{"formula": "Cd4ZnTe5", "sg": "R3m", "xc": "PBEsol+D3(BJ)", "formation energy [eV/atom]": -0.3}
{"formula": "Ti2Pt3", "sg": "C2/m", "xc": "DFT (PBEsol)", "elastic Debye temperature [K]": 323.6}
{"formula": "Mn₂SrF₆", "sg": "P3̄1m", "xc": "BEEF-vdW", "net magnetic moment [μB/atom]": 1.1}
{"formula": "A15 IrMo₃", "case": "pressurized to 7.5 GPa", "xc": "DFT-LDA", "lowest optical phonon at the zone centre (negative if imaginary) [cm⁻¹]": 92.75}
{"formula": "ZrNbAs", "sg": "I4/mmm", "case": "+1.6% biaxial strain in the (001) plane", "xc": "DFT (r2SCAN)", "volume [Å³/atom]": 19}
{"formula": "Hf₂CSb", "sg": "P6₃/mmc", "xc": "BLYP", "volume [Å³/atom]": 18}
{"formula": "Be₂SSe", "sg": "P4̄m2", "case": "uniaxial [110] strain of +0.8%", "xc": "PBEsol+D3(BJ)", "volume [Å³/atom]": 15}
{"formula": "potassium metagallate (KGaO₂)", "sg": "P6₃/mmc", "xc": "r2SCAN+D3(BJ)-ATM", "volume [Å³/atom]": 12, "measured": "KGaO2 (Pbca): volume = 15.07 Å³/atom (diffraction)"}